{"formula": "tetragonal Al₂InScN₄", "sg": "I4̄", "xc": "DFT-LDA", "volume [Å³ per atom]": 12.1}
{"formula": "tetragonal AlGaLi₂Se₄", "sg": "I4̄2m", "xc": "MACE-MPA-0 (machine-learned potential)", "volume [Å³ per atom]": 23.6}
{"formula": "monoclinic Se", "sg": "C2/m", "case": "at 2 GPa", "xc": "rVV10", "volume [Å³ per atom]": 26.6, "experiment": "Se (P21/c) at ambient pressure: volume 30.13 Å³/atom (diffraction)"}
{"formula": "trigonal WPtBaO₆", "sg": "P312", "xc": "DFT-LDA", "volume [Å³ per atom]": 14.8}
{"formula": "tetragonal ordered Ge₀.₅Si₀.₅O₂", "sg": "I4₁md", "case": "-1% uniaxial strain along [110]", "xc": "PET-OMat-S+D3(BJ) (machine-learned potential)", "volume [Å³ per atom]": 8.7}
{"formula": "tetragonal PtGe", "sg": "P4/nmm", "xc": "mBEEF", "volume [Å³ per atom]": 15.5, "experiment": "PtGe (Pnma): volume 16.08 Å³/atom (diffraction)"}
{"formula": "tetragonal AlTlCu₂Se₄", "sg": "I4̄", "xc": "r²SCAN", "volume [Å³ per atom]": 23.6}
{"formula": "triclinic ZnBeSi₂Sb₃P", "sg": "P1", "xc": "HSE", "volume [Å³ per atom]": 23.6}
{"formula": "orthorhombic SnAg₂SSe₂", "sg": "Cmc2₁", "xc": "r²SCAN", "volume [Å³ per atom]": 26.6}
{"formula": "rhombohedral ordered InAs₀.₈Sb₀.₂", "sg": "R3m", "case": "at 2 GPa", "xc": "r²SCAN", "volume [Å³ per atom]": 28.8}
{"formula": "orthorhombic Al₂Ga₃InAs₆", "sg": "Pmm2", "xc": "GGA-PBEsol", "volume [Å³ per atom]": 23.6}
{"formula": "hexagonal ordered Ta₀.₇₅Nb₀.₂₅N", "sg": "P6̄m2", "xc": "r²SCAN", "volume [Å³ per atom]": 10.8}
{"formula": "2H-TaS₂", "case": "-3% biaxial strain in the (0001) plane", "xc": "r2SCAN+D3(BJ)", "volume [Å³ per atom]": 18.2, "experiment": "unstrained TaS2 (P63/mmc): volume 19.18 Å³/atom (diffraction)"}
{"formula": "monoclinic Zr₃Cd₂O₈", "sg": "C2/m", "case": "-0.8% uniaxial strain along [001]", "xc": "r²SCAN", "volume [Å³ per atom]": 14.1}
{"formula": "VCrW", "sg": "Fmm2", "xc": "WC", "volume [Å³ per atom]": 13.3}
{"formula": "monoclinic AlScCs₂Te₄", "sg": "C2", "xc": "LC-ωPBE", "volume [Å³ per atom]": 43.3}
{"formula": "triclinic WSc₅YO₁₂", "sg": "P1", "case": "+1% biaxial strain in the (001) plane", "xc": "r²SCAN", "volume [Å³ per atom]": 11.8}
{"formula": "cubic Ni₃CrS₄", "sg": "P4̄3m", "xc": "GGA-PBEsol", "volume [Å³ per atom]": 16.8}
{"formula": "VW", "sg": "Cmmm", "xc": "DFT-LDA", "volume [Å³ per atom]": 14.0}
{"formula": "tetragonal PtLa₂", "sg": "I4/mcm", "xc": "HSEsol", "volume [Å³ per atom]": 28.6}
{"formula": "monoclinic SnCdCu₂SSe₃", "sg": "Cm", "xc": "DFT-LDA", "volume [Å³ per atom]": 22.4}
{"formula": "trigonal NiS₂", "sg": "P3̄m1", "xc": "DFT-LDA", "remark": "doubtful: it relaxed to a cell whose proportions differ from the given one's by over 8%", "volume [Å³ per atom]": 14.0, "experiment": "NiS2 (Pa-3): volume 15.24 Å³/atom (135 K, diffraction)"}
{"formula": "orthorhombic AgYTe₂", "sg": "P2₁2₁2₁", "xc": "r2SCAN+D3(BJ)", "volume [Å³ per atom]": 29.3}
{"formula": "rocksalt BaTe", "xc": "GGA-PBEsol", "volume [Å³ per atom]": 41.8, "experiment": "volume 42.62 Å³/atom (diffraction)"}
{"formula": "tetragonal ZnAlCu₂Mg₈", "sg": "P422", "case": "+1% uniaxial strain along [001]", "xc": "SevenNet-l3i5 (machine-learned potential)", "volume [Å³ per atom]": 19.4}
{"formula": "HfTeHI", "sg": "Cm", "xc": "SevenNet-l3i5+D3(BJ) (machine-learned potential)", "volume [Å³ per atom]": 21.3}
{"formula": "monoclinic MoZrS₄", "sg": "Cm", "xc": "optB86b-vdW", "volume [Å³ per atom]": 19.5}
{"formula": "tetragonal B₂PAs", "sg": "P4̄m2", "case": "-3.6% uniaxial strain along [100]", "xc": "PET-MAD-S 1.6 (machine-learned potential)", "volume [Å³ per atom]": 12.3}
{"formula": "La2PdZn", "sg": "Amm2", "xc": "r²SCAN", "volume [Å³ per atom]": 26.7}
{"formula": "CdHgSe2", "sg": "P4/mmm", "xc": "mBEEF", "volume [Å³ per atom]": 23.5}
{"formula": "hexagonal Hg₃Pt₂Sr", "sg": "P6/mmm", "xc": "GGA-PBEsol", "volume [Å³ per atom]": 22.0}
{"formula": "orthorhombic AlAuTi", "sg": "Immm", "xc": "GGA-PBEsol", "volume [Å³ per atom]": 15.9}